Calculated properties

compound  symmetry  system  functional  result  measured
tetragonal Ta3W2Ru5  P4/mmm  -  MACE-MPA-0 (machine-learned potential)  shear modulus (Hill average) 77.91 GPa; Young's modulus (Hill average) 210.7 GPa; elastic constant C11 414.0 GPa; elastic constant C12 141.8 GPa; elastic constant C13 184.8 GPa; elastic constant C33 300.0 GPa  -
Zr4InAlC2  P-6m2  -  SevenNet-0 (machine-learned potential)  shear modulus (Hill average) 43.45 GPa; Young's modulus (Hill average) 116.2 GPa; elastic constant C11 171.9 GPa; elastic constant C12 84.69 GPa; elastic constant C13 94.31 GPa; elastic constant C33 184.1 GPa  -
cubic TaO2  Fm-3m  at 6 GPa  PET-OMat-S (machine-learned potential)  volume 10 Å³/atom  TaO2 (I41/a) at ambient pressure: volume = 11.31 Å³/atom (diffraction)
tetragonal Pb2FeSnO6  P4/mmm  -  LDA  magnetic moment 0.3 μB/atom  -